First-principles data

[PBEsol+D3(BJ)] SnGeSi (space group P3m1), point defect As_Ge (next to 1 Ge and 3 Sn), on 1 of 8 sublattice sites (remark: doubtful): density of states N(E) averaged over approximately E_F ± 0.4 eV = 0.152 states/eV per atom
[SevenNet-0 (machine-learned potential)] Ni2InSb (space group Pmn21): average volume per atom = 17 Å³ per atom
[DFT-LDA] InGa2P2As, (100)-oriented slab, ca. 8 Å thick, in the ordered crystal's own setting, outermost As sites occupied by N: ionization potential = 5.3 eV
[r2SCAN meta-GGA] LiCa3MgB3N6 (space group R-3m) (remark: doubtful: the cell and its end members may not have kept one structure): alloy formation enthalpy from the Im-3m parent compounds LiCa4B3N6 and LiMg4B3N6 = -5.271 meV/atom
[DFT (PBE)] (11-20)-oriented GaBAs2 surface (space group R3m), 7.5 Å thick film: γ_surf = 0.4 J/m^2
[LAK] NbSi3C4 (space group P3m1), point defect B_C (site 2 of 4), on 1 of 16 sublattice sites: density of states N(E) averaged over approximately E_F ± 0.4 eV = 0.254 states/eV per atom
[HSE06@PBE] (11-20)-oriented GaAlAs2 surface (space group P3m1), 10.0 Å thick film: ionization potential = 5.6 eV
[DFT (PBEsol)] BaTiO3 (space group Pm), point defect Li_i⁰, supercell size: 30 atoms: maximum change in position of a host atom = 0.377 Å
[DFT-LDA] WMoS2Se2 (space group Pm), point defect Cl_Se (site 1 of 4), 25% Cl doping: calculated largest spacing between adjacent energy levels near the Fermi level = 0.363 eV, calculated E_LUMO − E_HOMO = 0.000 eV [experimental value: WMoS2Se2 (alloy, P63/mmc): optical gap = 1.74 eV (nanostructure, UV-Vis absorbance)]
[r2SCAN meta-GGA] rock salt LiI: maximum phonon frequency at Γ (simulation cell) = 143.5 cm⁻¹
[r2SCAN meta-GGA] IrCoNiAl3 (space group P4mm), point defect V_Co⁰, supercell size: 24 atoms, reference: pure elements (remark: doubtful: it includes the strain energy of another functional's geometry): energy of formation = 1.3 eV
[RPBE] C54 TiSi2 (space group Fddd), (001) surface, 10.7 Å film (remark: doubtful: it includes the strain energy of another functional's geometry): γ_surf = 1.7 J/m^2